Calculated properties

| Compound | Symmetry | System | Method | Remark | Formation energy per atom [eV atom⁻¹] | experimental value |
|---|---|---|---|---|---|---|
| SrCaNi4O8 | Pmmn | - | PBE+U | - | -1.65 | - |
| příbramite (copper antimony diselenide) | - | - | DFT (r2SCAN) | doubtful: it includes the strain energy of another functional's geometry | -0.25 | formation enthalpy = -98.49 kJ/mol (powder, 298 K, EMF) |
| PbSi₂CGe₂ | P3m1, #156 | - | revPBE | - | 0.39 | - |
| TiV3O6 | R3 | - | DFT (PBEsol) | - | -2.53 | - |
| Pb₂SnHfO₆ | P4mm, #99 | - | DFT (PBE) | - | -1.89 | - |
| Li₂TaVO₆ | R3, #146 | - | PW91 | doubtful: it includes the strain energy of another functional's geometry | -2.50 | - |
| MgZn₄O₅ | R3m, #160 | - | DFT (PBE) | - | -1.65 | - |
| tetragonal PbTiO3 | P4mm | - | DFT (PBE) | - | -2.34 | formation enthalpy = -1198.7 kJ/mol, or -2.4847 eV/atom (macedonite, 298.15 K) |
| ScGdO3 | P3m1 | - | DFT (PBEsol) | - | -3.52 | - |
| Ti₅SnAs₆ | C2/m, #12 | - | AM05 | doubtful: it includes the strain energy of another functional's geometry | -0.66 | - |
| H₃Cu₂O₃I | R3̄m, #166 | - | SevenNet-l3i5 (machine-learned potential) | - | -0.64 | - |
| TiNiSi₄ | P4/mmm, #123 | - | MACE-MPA-0 (machine-learned potential) | - | -0.31 | - |
| CdMnTi₂O₆ | R3̄, #148 | R-3 order with 0% unlike pairs | RPBE | not the ground state | -2.32 | - |
| CdMg | P6̄m2, #187 | - | PET-OMat-S (machine-learned potential) | - | -0.07 | CdMg (B19, Pmma): formation enthalpy = -16.3 kJ/mol |
| B2 CaCd | Pm3̄m, #221 | - | DFT (PBE) | - | -0.36 | - |
| Ba₂FeGaF₉ | P2₁, #4 | - | PBE+U | - | -3.47 | - |
| TiFe2Sn3Bi | Pnma | - | DFT (PBE) | - | 0.07 | - |
| GeC | Cm | - | r2SCAN+rVV10 | doubtful: it includes the strain energy of another functional's geometry | 0.71 | - |
| K₄PCl | P6̄m2, #187 | - | DFT (PBEsol) | - | -0.73 | - |
| Zr5C2N3 | C2/m | - | LAK | doubtful: it includes the strain energy of another functional's geometry | -1.54 | - |
| ZrTi₄N₅ | R3̄m, #166 | - | DFT (PBE) | - | -1.71 | - |
| Hg₂TeS | Ima2, #46 | - | DFT (PBE) | doubtful: it includes the strain energy of another functional's geometry | 0.15 | - |
| Mg₄Zn₄S₅Se₃ | R3m, #160 | - | DFT (PBE) | doubtful: it includes the strain energy of another functional's geometry | -1.00 | - |
| rutile hafnium dioxide | - | - | RPBE | - | -3.50 | HfO2 (P21/c): formation enthalpy = -1145 kJ/mol, or -3.955 eV/atom (298 K, Barin thermochemical tables) |